Task: estimate the HSE06 hybrid DFT result for Ru4PtNi [Cmmm].
Answer: near-Fermi-level density of states (DOS, window half-width ≈ 0.2 eV) 0.717 states/eV per atom

Task: estimate the r2SCAN meta-GGA result for Y4AsBi3 [Cmmm].
Answer: ρ 7.370 g/cm³, avg. NN distance rNN 3.052 Å, a 8.791 Å, cell length b 12.40 Å, c-axis lattice parameter 4.371 Å and mean interatomic distance between bismuth and its 6 nearest neighbouring atoms 3.133 Å

Q: What does r2SCAN meta-GGA give for Zn4OTe3 [P-43m] (+3% biaxial strain in (001), no Poisson relaxation)?
A: The avg. NN distance rNN is 2.336 Å, the d_min(O–first shell) is 2.124 Å and the maximum first-shell bond length around oxygen is 2.124 Å.

Task: estimate the r2SCAN meta-GGA result for YPd2Ge2 [I4/mmm].
Answer: frequency of the lowest Γ-point optical mode (negative values denote imaginary frequencies) 76.77 cm⁻¹

Q: What does r2SCAN+D3(BJ) give for BaYF5 [P4/mmm] (-2.25% biaxial strain in the (001) plane, other dimensions held)?
A: The total (electronic + ionic) dielectric constant is 9.8.

Q: What does r2SCAN meta-GGA give for Cu2O3 (dicopper trioxide) [Fdd2] (remark: doubtful)?
A: The mh* (harmonic average over directions) is 6.919 m_0.

Q: What does DFT (PBEsol) give for Ti3HfCN3 [I4mm]?
A: The B0 is 282 GPa.

Q: What does PET-OMAD-S (machine-learned potential) give for Ti3CoIr2Al6 [Cmmm] (at 5 GPa) (remark: without LO-TO splitting)?
A: The highest-frequency Γ mode without LO–TO splitting is 372 cm⁻¹.

Q: What does DFT-LDA give for WSi [P4/nmm] (+2% [100] uniaxial strain)?
A: The V/N is 13.9 Å³/atom.

Q: What does optB86b-vdW give for LaZrGe [P4/nmm]?
A: The enthalpy of formation is -0.68 eV per atom.

Q: What does SevenNet-0 (machine-learned potential) give for Ti2CoAl3 [R-3m] (remark: without LO-TO splitting)?
A: The highest-frequency Γ mode without LO–TO splitting is 509 cm⁻¹.

In the lab, InAs (P63mc) shows a highest zone-centre phonon of 217.2 cm⁻¹ (nanostructure, 78 K, Raman scattering).
Q: What does PET-MAD-S 1.6+D3(BJ) (machine-learned potential) give for WZ indium(III) arsenide (+1.6% [0001] uniaxial strain) (remark: without LO-TO splitting)?
A: The highest-frequency Γ mode without LO–TO splitting is 212 cm⁻¹.

Q: What does DFT (PBEsol) give for Sb3Ga2As5 [R3m]?
A: The ρ is 5.108 g/cm³, the avg. NN distance rNN is 2.556 Å, the a is 3.945 Å, the c-axis lattice parameter is 63.63 Å and the average Sb-site bond length (4 nearest neighbors) is 2.875 Å.

Task: estimate the AM05 result for ZrRuFeSn [F-43m].
Answer: V/N 15.5 Å³/atom

Q: What does r2SCAN meta-GGA give for ordered Mg0.2Cd0.6Hg0.2Se0.2Te0.8 [Cm]?
A: The V/N is 33.7 Å³/atom.

Task: estimate the evGW@r2SCAN result for Ga2In2TeS3Se2 [P1].
Answer: calculated minimum direct band gap 2.674 eV